Q: What does r2SCAN give for the (010) facet of O9Te2V2 (Fdd2, no. 43) (terminated by O over O and V, from the bulk band edges)?
A: The E_vac − E_CBM is 6.18 eV.

Q: What does r2SCAN+U give for the (011) facet of farringtonite-type Co3O8P2 (terminated by O (out of PO) over Co, O, P (out of PO) and O, from the bulk band edges)?
A: The E_vac − E_CBM is 3.63 eV.

Q: What does r2SCAN+rVV10 give for the (100) facet of GeTe2 (I-42d, no. 122) (terminated by a half layer of Ge over 2 Te, from the bulk band edges)?
A: The E_vac − E_CBM is 4.53 eV.

Q: What does r2SCAN+rVV10 give for the (111) facet of C12H8Hg2I4N6 (P-1, no. 2) (terminated by I (out of C2N2I) over I, Hg, 2 H, H, C2N2 (out of C2N2I) and CN, from the bulk band edges)?
A: The E_vac − E_CBM is 5.51 eV.

Q: What does r2SCAN give for the (001) surface of Cu2CdGeSe2S2 (C2) (ending in half a plane of Cd over Se, from the bulk band edges)?
A: The E_vac − E_CBM is 4.45 eV.

Task: estimate the r2SCAN+rVV10 result for the (101) facet of As4Cd2SiSn (I-4, no. 82) (terminated by Cd over As and Sn, from the bulk band edges).
Answer: E_vac − E_CBM 4.36 eV

Q: What does HSE06 give for the (110) facet of NaNb3O8 (Ibam, no. 72) (terminated by 2 O over O and Na2Nb2, from the bulk band edges)?
A: The E_vac − E_CBM is 3.58 eV.

Q: What does HSE06 give for the (100) surface of C8H10K2N2Zn (C2/c) (ending in half a plane of K over H, from the bulk band edges)?
A: The E_vac − E_CBM is 0.26 eV.

Q: What does HSE06 give for the (01-18) surface of delafossite CuAlO2 (R-3m) (ending in O over CuAl, from the bulk band edges)?
A: The E_vac − E_CBM is 2.12 eV.

Task: estimate the HSE06 result for the (001) surface of In2Nb3F9 (C2/m) (ending in 2 In over 5 F, from the bulk band edges).
Answer: E_vac − E_CBM 2.37 eV

Task: estimate the HSE06 result for the (11-20) surface of CsBrF6 (R-3) (ending in F over F and F, from the bulk band edges).
Answer: E_vac − E_CBM 3.69 eV

Q: What does r2SCAN+U give for the (31-2) facet of Ni4O5Zn (C2/m, no. 12) (terminated by Ni4O5Zn over Ni4O5Zn, from the bulk band edges)?
A: The E_vac − E_CBM is 2.23 eV.

Q: What does HSE06 give for the (001) surface of Zn2SnSe4 (I-42m) (ending in half a plane of Sn over 2 Se, from the bulk band edges)?
A: The E_vac − E_CBM is 3.71 eV.

Q: What does r2SCAN+rVV10 give for the (001) facet of CdMgP4Sn2 (I-4, no. 82) (terminated by a half layer of P over MgSn, from the bulk band edges)?
A: The E_vac − E_CBM is 4.22 eV.

Q: What does r2SCAN give for the (100) facet of CoP3Si3 (P21, no. 4) (terminated by P over 2 Si, from the bulk band edges)?
A: The E_vac − E_CBM is 4.19 eV.

Q: What does HSE06 give for the (100) surface of Sb2S3 (C2/m) (ending in S over SbS, from the bulk band edges)?
A: The E_vac − E_CBM is 4.10 eV.

Q: What does HSE06 give for the (112) facet of Mg2MoN4Zn (I-42m, no. 121) (terminated by N over Mg2ZnMo, from the bulk band edges)?
A: The E_vac − E_CBM is 4.43 eV.

Task: estimate the r2SCAN result for the (110) facet of malayaite (CaO5SiSn) (terminated by O over CaSiO, from the bulk band edges).
Answer: E_vac − E_CBM 3.43 eV

Task: estimate the r2SCAN result for the (110) surface of Sr2Hf3O8 (C2/m) (ending in O over O and Sr, from the bulk band edges).
Answer: E_vac − E_CBM 1.29 eV

Q: What does r2SCAN give for the (010) facet of NdP5 (P21/m, no. 11) (terminated by NdP over P, from the bulk band edges) (remark: 4f levels left out)?
A: The E_vac − E_CBM is 4.06 eV.

In experiments on O3SrTi (perovskite, Pm-3m), the electron affinity is 4.1 eV (single crystal).
Task: estimate the HSE06 result for the (100) facet of cubic O3SrTi (terminated by SrO over TiO2, from the bulk band edges).
Answer: E_vac − E_CBM 1.01 eV

Q: What does HSE06 give for the (01-18) facet of ordered Hg0.5Cd0.5S (R3m, no. 160) (terminated by HgS (out of HgCdS2) over HgCdS2, from the bulk band edges)?
A: The E_vac − E_CBM is 5.35 eV.

Task: estimate the r2SCAN result for the (001) surface of ZrS (I41md) (ending in Zr over S, from the bulk band edges).
Answer: E_vac − E_CBM 4.27 eV

Q: What does HSE06 give for the (01-1) facet of Ag2BaSe3SnTe (P1, no. 1) (terminated by a half layer of Ba over Se, from the bulk band edges)?
A: The E_vac − E_CBM is 2.60 eV.

Q: What does HSE06 give for the (100) facet of Na2O8P2V (P21/c, no. 14) (terminated by O (out of NaO) over Na (out of NaO) and OP, from the bulk band edges)?
A: The E_vac − E_CBM is 3.48 eV.

Q: What does HSE06 give for the (110) surface of CuPN2 (I-42d) (ending in N over CuP, from the bulk band edges)?
A: The E_vac − E_CBM is 2.89 eV.

Q: What does r2SCAN give for the (001) facet of As4Ga2SiZn (I-42m, no. 121) (terminated by a half layer of Ga over 2 As, from the bulk band edges)?
A: The E_vac − E_CBM is 3.51 eV.

Q: What does HSE06 give for the (20-1) facet of SrNi2(PO4)2·2H2O (C2/m, no. 12) (terminated by a half layer of SrNi2 over 2 O, from the bulk band edges)?
A: The E_vac − E_CBM is 1.00 eV.

Q: What does r2SCAN+rVV10 give for the (101) facet of Cu2MgSiTe4 (I-42m, no. 121) (terminated by a half layer of Mg over Te, from the bulk band edges)?
A: The E_vac − E_CBM is 4.04 eV.

Task: estimate the r2SCAN result for the (110) facet of Mg3O7Sn2 (Cmc21, no. 36) (terminated by O over Sn, O and MgO, from the bulk band edges).
Answer: E_vac − E_CBM 3.96 eV

Q: What does HSE06 give for the (11-1) surface of CuGaTeS (Cc) (ending in Te over Ga, from the bulk band edges)?
A: The E_vac − E_CBM is 3.67 eV.

Task: estimate the HSE06 result for the (101) facet of KO3 (I4/mcm, no. 140) (terminated by O over O and K2O2, from the bulk band edges).
Answer: E_vac − E_CBM 3.20 eV